* HfPtS<sub>3</sub>Te (space group No. 156): optB88-vdW calculated smallest direct gap 0.912 eV
* AuGaSe<sub>2</sub> (gold gallium selenide) (space group No. 84): LDA (remark: doubtful: it relaxed to a cell whose proportions differ from the given one's by over 8%) volume 26.8 Å³/atom
* tetragonal barium metatitanate (space group No. 99): HISS+SOC calculated band gap 4.03 eV [experiment: band gap = 3.1 eV (single crystal)]
* Ti3W2 (space group R-3m): HISS calculated band gap 0.00 eV
* rock-salt silver monochloride: GGA-PBEsol longitudinal speed of sound in a polycrystal 3.385 km/s, transverse speed of sound in a polycrystal 1.149 km/s, elastic Debye temperature 142.9 K [experiment: longitudinal speed of sound = 3.114 km/s (rock salt, 295 K, Hill average of single-crystal elastic constants, ultrasonic pulse), transverse speed of sound = 1.194 km/s (rock salt, 295 K, Hill average of single-crystal elastic constants, ultrasonic pulse), Debye temperature = 161 K (single crystal, from elastic constants)]
* Be2Cd2HgS5 (space group R3m): PET-OMat-S+D3(BJ) (machine-learned potential) elastic constant C44 16.81 GPa, Poisson's ratio (Hill average) 0.353, longitudinal speed of sound in a polycrystal 4.374 km/s, transverse speed of sound in a polycrystal 2.086 km/s, elastic Debye temperature 255.5 K
* B<sub>3</sub>N<sub>2</sub>P (space group No. 156): LDA (remark: doubtful: it includes the strain energy of another functional's geometry) formation energy -0.71 eV/atom
* ordered In<sub>0.4</sub>Al<sub>0.4</sub>Ga<sub>0.2</sub>P<sub>0.8</sub>As<sub>0.2</sub> (space group No. 44): LDA (remark: doubtful: it includes the strain energy of another functional's geometry) formation energy -0.39 eV/atom
* Ta<sub>3</sub>PtN (tantalum platinum nitride) (space group No. 221): SevenNet-0 (machine-learned potential) lowest optical phonon at the zone centre (negative if imaginary) 53.06 cm⁻¹
* inverse perovskite La<sub>3</sub>InO: GGA-PBEsol volume 25.2 Å³/atom
* Mg<sub>2</sub>Y<sub>2</sub>ZnAu<sub>3</sub> intermetallic (space group No. 107): HSE density of states within about 0.2 eV of the Fermi level 0.391 states/eV per atom, shear modulus (Hill average) 35.83 GPa, Young's modulus (Hill average) 92.21 GPa, elastic constant C11 126.3 GPa, elastic constant C12 25.54 GPa, elastic constant C13 58.08 GPa
* Y<sub>2</sub>SnMoO<sub>8</sub> (yttrium tin molybdenum oxide) (space group No. 82): GGA-PBEsol (remark: doubtful) electron effective mass 3.35 m_e